1. LiBeP [P4/nmm], neutral Be interstitial, 48-atom cell, from the pure elements: DFT-r2SCAN (remark: doubtful: it includes the strain energy of another functional's geometry) defect formation energy 4.23 eV
2. cuprostibite (dicopper antimonide): DFT (LDA) near-Fermi-level density of states (DOS, window half-width ≈ 0.4 eV) 0.281 states/eV per atom
3. B1 rubidium fluoride, (001) face, film 11.5 angstroms in thickness: SevenNet-0+D3(BJ) (machine-learned potential) surface energy γ 0.28 J m-2
4. hafnium germanate [Cmmm, #65], (100) face, film 13.1 angstroms in thickness: optB88-vdW CBM depth below vacuum 6.90 eV
5. Cu1 Na1 Se1 [P4/nmm, #129], neutral copper vacancy (V$_\text{Cu}$), periodic cell with 24 atoms: DFT-PBE calculated largest energy gap near the Fermi level 0.325 eV, calculated E$_{gap}$ (HOMO-LUMO) 0.000 eV
6. Bi2 Mg2 Sr1 [P$\bar{3}$m1, #164], neutral interstitial magnesium (Mg$_\text{i}$), vs. pure elements, 30 atoms/cell: MACE-MPA-0+D3(BJ) (machine-learned potential) defect formation energy 0.56 eV
7. Ni3 Sn1 [Pmmn, #59]: PET-OMat-S (machine-learned potential) volume per atom 12.9 Å3/atom; vs experiment: Ni3 Sn1 (Fm-3m): volume 13.37 Å³/atom (diffraction)
8. bct indium metal, (110) face, film 12.2 angstroms in thickness: DFT-PBE surface energy γ 0.33 J m-2; vs experiment: In (I4/mmm): mean surface energy 0.63 J/m² (generally measured just below the melting point)
9. ZrO2, (100) film, about 8 Å thick, with Se for the outermost O: RPBE calculated band gap 1.94 eV
10. O4 Si1 Sn1 [P2, #3]: PBEsol0 calculated largest energy gap near the Fermi level 4.676 eV, calculated E$_{gap}$ (HOMO-LUMO) 4.676 eV
11. Al2 As1 Ga1 N2 [I$\bar{4}$m2, #119]: PET-OMat-S (machine-learned potential) polycrystalline shear modulus in the Voigt-Reuss-Hill approximation 53.76 GPa, Hill-averaged Young's modulus 140.2 GPa, elastic constant C$_{11}$ 162.1 GPa, elastic constant C$_{12}$ 101.1 GPa, elastic constant C$_{13}$ 91.45 GPa, elastic constant C$_{33}$ 179.0 GPa
12. Ag1 S3 Ti3 [P6$_3$/mmc, #194], (0001) face, film 4.5 angstroms in thickness: DFT-PBEsol near-Fermi-level density of states (DOS, window half-width ≈ 0.2 eV) 0.816 states/eV per atom
13. antimony tritelluride [R$\bar{3}$m, #166], 2D slab, 1L: PBEsol+D3(BJ) ionization potential 4.94 eV
14. SrTaNO2 [Pmc21]: MACE-MPA-0 (machine-learned potential) volume per atom 13.6 Å3/atom
15. orthorhombic antimony(III) selenide [Pnma, #62], 2D slab, 1L: DFT (LDA) ionization potential 5.45 eV; vs experiment: Sb2Se3 (orthorhombic, Pbnm setting, Pnma): ionisation energy 5.13 eV ((100) face, XPS valence band edge and secondary electron cut-off)
16. zinc-blende HgSe [F-43m], (110) surface, 4.4 Å film: PBE+D3(BJ) CBM depth below vacuum 4.27 eV